At the PBEsol level, Rh4As4Te3S [Cm] (remark: without LO-TO splitting) shows a highest optical phonon frequency at Γ of 305 cm^-1.
According to PBEsol, CdSb-type zinc monoarsenide (at 8 GPa) (remark: without LO-TO splitting) has a highest optical phonon frequency at Γ of 283 cm^-1.
According to r2SCAN+D3(BJ), NiO2 (nickel dioxide) [P6_3mc] (-1.5% biaxial strain in the (0001) plane) (remark: without LO-TO splitting) has a highest optical phonon frequency at Γ of 711 cm^-1.
According to rVV10, 2H beta-gallium selenide (+0.75% uniaxial strain along [1-100]) (remark: without LO-TO splitting) has a highest optical phonon frequency at Γ of 287 cm^-1. In the lab, unstrained GaSe (hexagonal layered (beta), P63/mmc) shows a highest zone-centre phonon of 306.4 cm⁻¹ (single crystal, Raman scattering).
At the r2SCAN level, Li3Ga [Fm-3m] (at 3 GPa) (remark: without LO-TO splitting) shows a highest optical phonon frequency at Γ of 424 cm^-1.
At the PET-OMat-S (machine-learned potential) level, ordered AlP0.5As0.5 [P3m1] (remark: without LO-TO splitting) shows a highest optical phonon frequency at Γ of 451 cm^-1.
At the r2SCAN level, TaMnCoAl [F-43m] (at 1.5 GPa) (remark: without LO-TO splitting) shows a highest optical phonon frequency at Γ of 347 cm^-1.
At the rVV10 level, ScBrI2 [C2/m] (at 6 GPa) (remark: without LO-TO splitting) shows a highest optical phonon frequency at Γ of 282 cm^-1.
At the PBEsol level, Sc2InY2N5 [I4mm] (remark: without LO-TO splitting) shows a highest optical phonon frequency at Γ of 627 cm^-1.
At the PBEsol level, SrZrO3 (strontium zirconate) [Pnma] (+6.75% shear strain between [010] and [100]) (remark: without LO-TO splitting) shows a highest optical phonon frequency at Γ of 779 cm^-1.
According to HSE06, Co2PdSn4 [R-3m] (+2.25% biaxial strain in the (0001) plane) (remark: without LO-TO splitting) has a highest optical phonon frequency at Γ of 212 cm^-1.
According to PBEsol, MgGa2SiN4 [I-42m] (remark: without LO-TO splitting) has a highest optical phonon frequency at Γ of 794 cm^-1.
At the r2SCAN level, Ti6Nb2VZn3 [Cmmm] (-2.4% biaxial strain in the (001) plane) (remark: without LO-TO splitting) shows a highest optical phonon frequency at Γ of 271 cm^-1.
At the PBEsol level, ordered Ga0.25Al0.75As0.25Sb0.75 [Amm2] (at 1 GPa) (remark: without LO-TO splitting) shows a highest optical phonon frequency at Γ of 350 cm^-1.
At the GAM level, Ca2TlIO6 [R3] (remark: without LO-TO splitting) shows a highest optical phonon frequency at Γ of 662 cm^-1.
According to r2SCAN, LiInTe2 (lithium indium telluride) [P-3m1] (-1.5% uniaxial strain along [11-20]) (remark: without LO-TO splitting) has a highest optical phonon frequency at Γ of 236 cm^-1.
According to r2SCAN, LuZrSbO6 [P312] (remark: without LO-TO splitting) has a highest optical phonon frequency at Γ of 669 cm^-1.
According to rVV10, orthorhombic copper germanate (-1% uniaxial strain along [010]) (remark: not the ground state; without LO-TO splitting) has a highest optical phonon frequency at Γ of 785 cm^-1. Experimentally, unstrained CuGeO3 (orthorhombic, non-dimerized, Pmma) has a highest zone-centre phonon of 890.9 cm⁻¹ (single crystal, inelastic neutron scattering).
At the r2SCAN level, beta-molybdenum monoboride (-0.5% biaxial strain in the (010) plane) (remark: without LO-TO splitting) shows a highest optical phonon frequency at Γ of 713 cm^-1.
According to PBEsol, ordered Hg0.2Zn0.8Te [I-4m2] (at 2 GPa) (remark: without LO-TO splitting) has a highest optical phonon frequency at Γ of 203 cm^-1.
According to PET-OMat-S+D3(BJ) (machine-learned potential), ZnSiPBi [I2_12_12_1] (remark: without LO-TO splitting) has a highest optical phonon frequency at Γ of 413 cm^-1.
According to PET-OMAD-S (machine-learned potential), ordered In0.25Ga0.75P0.5As0.5 [Cm] (remark: without LO-TO splitting) has a highest optical phonon frequency at Γ of 349 cm^-1.
At the r2SCAN+D3(BJ) level, 3R-tungsten disulfide (remark: without LO-TO splitting) shows a highest optical phonon frequency at Γ of 439 cm^-1. When WS2 (P63/mmc) is measured, the highest zone-centre phonon is 438.3 cm⁻¹ (powder, 300 K, infrared reflectance).
At the PBEsol level, CaAl2C2 [P-3m1] (remark: without LO-TO splitting) shows a highest optical phonon frequency at Γ of 596 cm^-1.
According to CHGNet 0.3.0 (machine-learned potential), Pt8NiPd [P4/m] (remark: without LO-TO splitting) has a highest optical phonon frequency at Γ of 153 cm^-1.
At the LDA level, SnFBr [C2/m] (at 6 GPa) (remark: without LO-TO splitting) shows a highest optical phonon frequency at Γ of 280 cm^-1.
At the r2SCAN level, VCrNi8 [P4/m] (-2.4% biaxial strain in the (001) plane) (remark: without LO-TO splitting) shows a highest optical phonon frequency at Γ of 294 cm^-1.
At the SevenNet-0 (machine-learned potential) level, CaIn2O4 (calcium indate) [Fd-3m] (-1.2% biaxial strain in the (001) plane) (remark: without LO-TO splitting) shows a highest optical phonon frequency at Γ of 557 cm^-1.
At the LDA level, ordered Sn0.5Ge0.5S2 [I-4] (+3% biaxial strain in the (100) plane) (remark: without LO-TO splitting) shows a highest optical phonon frequency at Γ of 381 cm^-1.
At the HSE06+D3 level, CuCN (copper(I) cyanide) [R3m] (on the lattice of AgCN) (remark: without LO-TO splitting) shows a highest optical phonon frequency at Γ of 2177 cm^-1.
At the LDA level, YHBrI [P6_3mc] (at 2 GPa) (remark: without LO-TO splitting) shows a highest optical phonon frequency at Γ of 1143 cm^-1.
At the PET-OMAD-S (machine-learned potential) level, Li3BiS4 [I-42m] (remark: without LO-TO splitting) shows a highest optical phonon frequency at Γ of 394 cm^-1.